| Compound | Space group | System | Theory | Remark | Highest phonon wavenumber at q = 0 (without LO–TO splitting) [1/cm] | measured |
|---|---|---|---|---|---|---|
| ScMgAl | #74 | - | HISS | without LO-TO splitting | 440 | - |
| CaZnP | #12 | - | r2SCAN meta-GGA | without LO-TO splitting | 288 | - |
| CaPd2AsP3 | #44 | - | r2SCAN meta-GGA | without LO-TO splitting | 505 | - |
| Ti2Pt3 | #12 | - | EAM (force field) | without LO-TO splitting | 284 | - |
| LaY2NO2 | #164 | - | MACE-MPA-0 (machine-learned potential) | without LO-TO splitting | 439 | - |
| brookite TiO2 | #61 | +2.25% shear strain between [100] and [001] | rigid-ion Morse (force field) | without LO-TO splitting | 864 | unstrained TiO2 (rutile, P42/mnm): highest zone-centre phonon 826 cm⁻¹ (Raman) |
| wurtzite CdTe | - | - | PBEsol+D3(BJ) | without LO-TO splitting | 159 | CdTe (F-43m): highest zone-centre phonon 141 cm⁻¹ (Raman scattering) |
| ZnPb4Se2Te3 | #119 | - | MACE-MPA-0 (machine-learned potential) | without LO-TO splitting | 140 | - |
| NbNiPd | #107 | - | HSE06 hybrid DFT | doubtful: differences from other cells or methods may come from unequal k-meshes, smearings or other settings; without LO-TO splitting | 233 | - |
| Ba2AlTaO6 | Fm-3m | - | HSE06 hybrid DFT | without LO-TO splitting | 798 | - |
| PtCd2 | Fm-3m | - | SOGGA | without LO-TO splitting | 146 | - |
| ZrSn3S7Se | #156 | +2.25% shear strain between [11-20] and [1-100] | rVV10 | without LO-TO splitting | 328 | - |
| Sc2CH2 | #164 | +0.5% biaxial strain in the (0001) plane | PET-OMat-S (machine-learned potential) | without LO-TO splitting | 1128 | - |
| CaMgBiI | #166 | - | rVV10 | without LO-TO splitting | 235 | - |
| ordered Sn0.6Ge0.4S2 | #164 | - | rVV10 | without LO-TO splitting | 348 | - |
| HgPtCl6 | #12 | +3% uniaxial strain along [001], other dimensions held | r2SCAN+D3(BJ) | without LO-TO splitting | 332 | - |
| ordered Cd0.2Zn0.8O | #160 | +2% biaxial strain in the (0001) plane | HSE06 hybrid DFT | without LO-TO splitting | 575 | - |
| TiGa2Al3 | #115 | - | r2SCAN meta-GGA | without LO-TO splitting | 336 | - |
| Lu6In3PN2 | #12 | - | DFT (PBEsol) | without LO-TO splitting | 421 | - |
| CdGa2S4 | #111 | - | HSE06 hybrid DFT | without LO-TO splitting | 353 | CdGa2S4 (I-4): highest zone-centre phonon 367 cm⁻¹ (infrared reflectivity) |
| ordered YAl0.5In0.5O3 | #14 | - | MACE-MPA-0+D3(BJ) (machine-learned potential) | without LO-TO splitting | 650 | - |
| ordered Ba0.8Ca0.2Te | #139 | +2.4% biaxial strain in the (110) plane | DFT (PBEsol) | without LO-TO splitting | 149 | - |
| Rb2CsRhF6 | #225 | - | r2SCAN meta-GGA | without LO-TO splitting | 555 | - |
| CdP2 | Pna21 | -2.4% biaxial strain in the (001) plane | PET-OMat-S (machine-learned potential) | without LO-TO splitting | 459 | unstrained CdP2 (P43212): highest zone-centre phonon 465.7 cm⁻¹ (single crystal, infrared reflectance) |
| Ag2SiSe3 | #15 | - | DFT (PBEsol) | without LO-TO splitting | 413 | - |
| ordered Mg0.8Cd0.2Se | #160 | - | r2SCAN meta-GGA | without LO-TO splitting | 328 | - |
| PdNi2Al | P4/mmm | -1.5% uniaxial strain along [001] | r2SCAN meta-GGA | without LO-TO splitting | 306 | - |
| Zr3FeRh2 | #123 | - | SevenNet-0 (machine-learned potential) | doubtful: it relaxed to a cell whose proportions differ from the given one's by over 8%; without LO-TO splitting | 191 | - |
| ZnHfN2 | R-3m | - | PET-OMat-S (machine-learned potential) | without LO-TO splitting | 787 | - |
| Hf2Zn2Sn | #65 | - | PET-OMat-S (machine-learned potential) | without LO-TO splitting | 236 | - |
| Y2NiIn | #123 | - | DFT-LDA | without LO-TO splitting | 173 | - |
| La2PdPt | #38 | - | PET-OMAD-S (machine-learned potential) | doubtful: it relaxed to a cell whose proportions differ from the given one's by over 8%; without LO-TO splitting | 118 | - |